DFT results

rhombohedral HfSiC2 in R3m | PET-OMAD-S (machine-learned potential) | cell volume per atom 13 A^3/atom
monoclinic C10H9BrClNO2 in P21 | HSE06+D3 | cell parameter a 5.940 angstrom | b 7.681 angstrom | cell parameter along the c axis 11.43 angstrom | ρ 1.861 g/cm³ | mean nearest-neighbor separation 1.191 angstrom | β (conventional cell) 96.13 deg [lab value: a = 5.928, b = 7.668, c = 11.353 Å (single crystal, 110 K, single-crystal X-ray diffraction, on the paper's own axes)]